DFT results

Within r2SCAN, KCrSnS₄ [No. 6] is found to have a max. atomic moment of 2.78 μ_B, a net magnetization of 0.00 T and a lowest energy among non-FM spin configurations, referenced to FM of -20 meV per magnetic atom.

Within r2SCAN, Ba₃Mo₂O₇ [No. 139] is found to have a max. atomic moment of 0.85 μ_B and a net magnetization of 0.00 T.

Within r2SCAN, Ba₃CrS₅ [No. 193] is found to have a max. atomic moment of 2.72 μ_B, a net magnetization of 0.00 T, a magnitude of the spin polarisation of the Fermi-level density of states of 0.00 % and a lowest energy among non-FM spin configurations, referenced to FM of -35 meV per magnetic atom. In experiments on Ba3CrS5 (hexagonal, dimerized face-sharing CrS6 chains, P-62c), the ordered moment is 1.03 μB (for Cr, 4 K, neutron powder diffraction).

Within r2SCAN+U, Ca₂Co(SO₃)₃ [No. 2] (remark: the magnetic order is undecided) is found to have a max. atomic moment of 2.61 μ_B, a net magnetization of 0.18 T and a lowest energy among non-FM spin configurations, referenced to FM of -1 meV per magnetic atom.

GaRuO4 [P21/c] was studied in r2SCAN, where its max. atomic moment equals 1.40 μ_B, its net magnetization equals 0.00 T and its lowest energy among non-FM spin configurations, referenced to FM equals -157 meV per magnetic atom.

Within r2SCAN, kagome Fe₃Sn₂ is found to have a max. atomic moment of 2.64 μ_B, a net magnetization of 1.04 T, a magnitude of the spin polarisation of the Fermi-level density of states of 23 % and a lowest energy among non-FM spin configurations, referenced to FM of 10 meV per magnetic atom. Measurements on it find an ordered moment of 2.1 μB (single crystal, for Fe, 5 K, saturation magnetization per Fe) and a net moment of 1.18 μB/atom (roughly, at 5 K).

Cd(VO)2(PO4)2 [Fdd2] was studied in r2SCAN+U (remark: the magnetic order is undecided), where its max. atomic moment equals 0.74 μ_B, its net magnetization equals 0.14 T and its lowest energy among non-FM spin configurations, referenced to FM equals 0.0 meV per magnetic atom.

Within r2SCAN, Sr5Cr5O14 [R-3m] is found to have a max. atomic moment of 2.25 μ_B, a net magnetization of 0.00 T and a magnitude of the spin polarisation of the Fermi-level density of states of 93 %.

USn₃ [No. 221] was studied in r2SCAN, where its max. atomic moment equals 2.49 μ_B, its net magnetization equals 0.00 T, its magnitude of the spin polarisation of the Fermi-level density of states equals 0.00 % and its lowest energy among non-FM spin configurations, referenced to FM equals -109 meV per magnetic atom.

CeTiGe₃ [No. 194] was studied in r2SCAN (remark: the magnetic order is undecided), where its max. atomic moment equals 0.92 μ_B, its net magnetization equals 0.00 T, its magnitude of the spin polarisation of the Fermi-level density of states equals 0.00 % and its lowest energy among non-FM spin configurations, referenced to FM equals -2 meV per magnetic atom. When it is measured, the ordered moment is 1.5 μB (hexagonal perovskite BaNiO3-type, powder, for Ce, neutron diffraction) and the saturation moment per atom is 0.344 μB (hexagonal perovskite BaNiO3-type, 2 K, magnetization).

Within r2SCAN+U, Gd₂MoO₆ [No. 142] is found to have a max. atomic moment of 6.85 μ_B, a net magnetization of 0.00 T and a lowest energy among non-FM spin configurations, referenced to FM of -4 meV per magnetic atom.

GdTeBr [No. 59] was studied in r2SCAN, where its max. atomic moment equals 6.98 μ_B, its net magnetization equals 0.00 T and its lowest energy among non-FM spin configurations, referenced to FM equals -5 meV per magnetic atom.